First-principles data

When MgPSe₂S (space group C2/m, monoclinic) is calculated with HSE06, the calculated lowest direct bandgap is 3.15 eV and the calculated Eg (with SOC) is 3.11 eV.
When RhSbSe (space group P2₁3, cubic) is calculated with HSE06, the calculated lowest direct bandgap is 1.53 eV and the calculated Eg (with SOC) is 1.14 eV.
When Th₂Se₅ (space group Pbcn, orthorhombic) is calculated with HSE06, the calculated lowest direct bandgap is 1.39 eV and the calculated Eg (with SOC) is 1.34 eV.
We ran HSE06 on SrLaNiRuO₆ (space group Pc, monoclinic) and found that its calculated lowest direct bandgap is 2.67 eV.
In the lab, RbBiS2 (R-3m) shows a band gap of 1.36 eV (300 K, thermal gap). When RbBiS₂ (space group R-3m, rhombohedral) is calculated with HSE06, the calculated lowest direct bandgap is 2.46 eV and the calculated Eg (with SOC) is 1.49 eV.
We ran HSE06 on Bi₄GeSe₇ (space group P-3m1, trigonal) and found that its calculated lowest direct bandgap is 0.86 eV.
When ordered Mg₀.₂Zn₀.₈Se (space group I-4, tetragonal) is calculated with HSE06, the calculated lowest direct bandgap is 2.65 eV and the calculated Eg (with SOC) is 2.51 eV.
When Cs₃AuGe₄ (space group Pmmn, orthorhombic) is calculated with HSE06, the calculated lowest direct bandgap is 1.45 eV and the calculated Eg (with SOC) is 1.24 eV.
We ran r2SCAN on BaIrO₅ (space group P-1, triclinic) and found that its calculated lowest direct bandgap is 0.22 eV and its calculated Eg (with SOC) is 0.18 eV.
When CaLa2Se4 (space group I-42d) is calculated with HSE06, the calculated lowest direct bandgap is 2.60 eV and the calculated Eg (with SOC) is 2.44 eV.
When YAlSe₃ (space group Cmc2₁, orthorhombic) is calculated with HSE06, the calculated lowest direct bandgap is 2.73 eV.
We ran HSE06 on CdGeTeO₆ (space group P312, trigonal) and found that its calculated lowest direct bandgap is 4.30 eV.
We ran HSE06 on YSe2 (space group C2/m) and found that its calculated lowest direct bandgap is 2.41 eV.
When thallium(III) sulfide (space group C2/c, monoclinic) is calculated with HSE06, the calculated lowest direct bandgap is 1.64 eV and the calculated Eg (with SOC) is 1.25 eV.
We ran HSE06 on NaBC (space group P6₃/mmc, hexagonal) and found that its calculated lowest direct bandgap is 2.03 eV.
We ran HSE06 on Ag2ZnSnS4 (space group I-42m) and found that its calculated lowest direct bandgap is 1.34 eV.
When CaSnTe2 (space group R-3m) is calculated with HSE06, the calculated lowest direct bandgap is 1.54 eV and the calculated Eg (with SOC) is 1.34 eV.
We ran HSE06 on NaCa₄B₃N₆ (space group Im-3m, cubic) and found that its calculated lowest direct bandgap is 3.95 eV.
When Li2CoSnO4 (space group P2/m) is calculated with HSE06, the calculated lowest direct bandgap is 3.50 eV, the density is 5.36 g cm⁻³ and the decomposition energy (negative if stable) is 24 meV atom⁻¹.
We ran HSE06 on ScGaO₃ (space group C2/m, monoclinic) and found that its calculated lowest direct bandgap is 5.33 eV, its calculated Eg (with SOC) is 5.33 eV, its density is 4.58 g cm⁻³ and its decomposition energy (negative if stable) is -10 meV atom⁻¹.
We ran r2SCANh on Na₂Sn₂Se₃ (space group I2₁3, cubic) and found that its calculated lowest direct bandgap is 1.62 eV, its calculated Eg (with SOC) is 1.42 eV, its density is 4.48 g cm⁻³ and its decomposition energy (negative if stable) is 52 meV atom⁻¹.
When SrZnSe₂ (space group P-4m2, tetragonal) is calculated with HSE06, the calculated lowest direct bandgap is 2.37 eV.
We ran HSE06 on Bi2GeSe4 (space group R3m) and found that its calculated lowest direct bandgap is 0.46 eV and its calculated Eg (with SOC) is 0.00 eV.
When Ba4Nb2O9 (space group P63/m) is calculated with HSE06, the calculated lowest direct bandgap is 5.22 eV, the density is 5.52 g cm⁻³ and the decomposition energy (negative if stable) is -23 meV atom⁻¹.